We ran rVV10 on C2H3AuClN [P21/m] (at 1 GPa) and found that its V/N is 13 Å3/atom.
When Au9In4 [P-43m] (+3% biaxial strain in the (001) plane) is calculated with PET-OMat-S (machine-learned potential), the V/N is 20 Å3/atom. Experiment gives unstrained Au9In4 (P-43m) a volume of 18.34 Å³/atom (diffraction).
We ran GGA-PBEsol on rhombohedral Y₃Lu₃Zn₂N₂ [R3̄m] and found that its mean density of states in a window of roughly ±0.4 eV centred on E_F is 0.752 states/eV per atom.
When Cd3HgS3Se [P4/mmm] is calculated with HSE (remark: doubtful: it includes the strain energy of another functional's geometry), the formation energy per atom is -0.4 eV atom⁻¹.